{"formula": "Ni2SeS", "sg": "R3m, No. 160", "case": "1/1 superlattice", "xc": "PET-OMat-S (machine-learned potential)", "bulk modulus [GPa]": 110}
{"formula": "Hf2ZrCB2", "sg": "P3m1, No. 156", "xc": "WC", "remark": "doubtful: it includes the strain energy of another functional's geometry", "formation energy [eV per atom]": -0.6}
{"formula": "HfZrSiGeO8", "sg": "I-4, No. 82", "case": "1/1 superlattice", "xc": "DFT-PBE", "electron effective mass [electron masses]": 1.55}
{"formula": "MnFeNi2", "sg": "I4/mmm, No. 139", "xc": "PET-OMat-S (machine-learned potential)", "shear modulus (Hill average) [GPa]": 71.06, "Young's modulus (Hill average) [GPa]": 170.4, "highest zone-centre vibration of the computed cell [cm⁻¹]": 276.2, "Poisson's ratio (Hill average)": 0.199, "longitudinal speed of sound in a polycrystal [km/s]": 4.748, "transverse speed of sound in a polycrystal [km/s]": 2.910}
{"formula": "TiSnSe4", "sg": "P3m1, No. 156", "xc": "SevenNet-l3i5+D3(BJ) (machine-learned potential)", "elastic constant C44 [GPa]": 6.70, "highest zone-centre vibration of the computed cell [cm⁻¹]": 275.5, "Poisson's ratio (Hill average)": 0.302}
{"formula": "HfZrSO", "sg": "P3m1, No. 156", "case": "1/1 superlattice", "xc": "DFT-PBEsol", "volume [Å³ per atom]": 14}
{"formula": "ZrCl", "case": "sheet", "xc": "DFT (LDA)", "work function [eV]": 4.1}
{"formula": "Fe2Co2N", "sg": "P4/mmm, No. 123", "xc": "SevenNet-0 (machine-learned potential)", "volume [Å³ per atom]": 10}
{"formula": "CdZnO2", "sg": "P3m1, No. 156", "xc": "PBE+D3", "remark": "doubtful: it includes the strain energy of another functional's geometry", "formation energy [eV per atom]": -1.2}
{"formula": "GeSnSSe", "sg": "P4/mmm, No. 123", "xc": "PET-OMat-S (machine-learned potential)", "elastic constant C44 [GPa]": 17.89, "highest zone-centre vibration of the computed cell [cm⁻¹]": 138.4, "Poisson's ratio (Hill average)": 0.289, "longitudinal speed of sound in a polycrystal [km/s]": 4.316, "transverse speed of sound in a polycrystal [km/s]": 2.352, "elastic Debye temperature [K]": 270.4}
{"formula": "CsNaTe", "sg": "P4/nmm, No. 129", "xc": "GW (G₀W₀@LDA)", "calculated band gap [eV]": 2.8}
{"formula": "wurtzite AlN", "sg": "P63mc", "xc": "MACE-MPA-0 (machine-learned potential)", "volume [Å³ per atom]": 11, "experimental value": "volume 10.43 Å³/atom (diffraction)"}
{"formula": "alpha-germanium telluride", "xc": "DFT-PBEsol", "lattice constant a [Å]": 4.162, "lattice constant c [Å]": 10.47, "density [g/cm³]": 6.348, "mean distance to the nearest neighbour [Å]": 2.831, "mean distance from Ge to its 6 nearest neighbours [Å]": 2.977, "experimental value": "a = 4.163 Å (powder X-ray diffraction), density 6.19 g/cm³ (rhombohedral)"}
{"formula": "Cs2AgAuO2", "sg": "C2/m, No. 12", "case": "1/1 superlattice", "xc": "DFT (r2SCAN)", "density [g/cm³]": 5.488, "mean distance to the nearest neighbour [Å]": 2.354, "lattice constant a [Å]": 11.16, "lattice constant b [Å]": 5.793, "lattice constant c [Å]": 5.680, "β of the conventional cell [°]": 96.91}
{"formula": "BaSrMoWO6", "sg": "P4/mmm, No. 123", "case": "2/2 superlattice", "xc": "PET-OMat-S (machine-learned potential)", "shear modulus (Hill average) [GPa]": 60.50, "Young's modulus (Hill average) [GPa]": 159.5, "elastic constant C11 [GPa]": 237.7, "elastic constant C12 [GPa]": 119.1, "elastic constant C13 [GPa]": 92.12, "elastic constant C33 [GPa]": 235.8}
{"formula": "WSSe", "sg": "Cm, No. 8", "xc": "DFT (r2SCAN)", "remark": "doubtful: it includes the strain energy of another functional's geometry", "formation energy [eV per atom]": -0.7}
{"formula": "AuCu3-type ThSn3", "sg": "Pm-3m", "xc": "PET-OMat-S (machine-learned potential)", "volume [Å³ per atom]": 27, "experimental value": "volume 26.31 Å³/atom (diffraction)"}
{"formula": "MgCl2 (magnesium chloride)", "case": "2D sheet", "xc": "PBE+D3(BJ)", "formation energy [eV per atom]": -2.0}
{"formula": "TaNbCN", "sg": "P3m1, No. 156", "case": "2/2 superlattice", "xc": "WC", "density of states within about 0.4 eV of the Fermi level [states/eV per atom]": 0.498}
{"formula": "HfZrSn2O8", "sg": "C222, No. 21", "xc": "DFT-PBEsol", "calculated band gap [eV]": 3.2}
{"formula": "fcc gold", "xc": "DFT-PBEsol", "volume [Å³ per atom]": 17, "experimental value": "volume 16.96 Å³/atom (diffraction)"}
{"formula": "ZrSSe", "case": "sheet, two layers, turned 180°, S over Se", "xc": "DFT (LDA)", "binding energy of the two layers [J/m²]": 0.116}
{"formula": "B2PSb", "sg": "R3m, No. 160", "xc": "DFT-PBEsol", "volume [Å³ per atom]": 15}
{"formula": "Sb2Se2Te", "case": "sheet, two layers, turned 180°, Se over Se", "xc": "DFT (LDA)", "binding energy of the two layers [J/m²]": 0.105}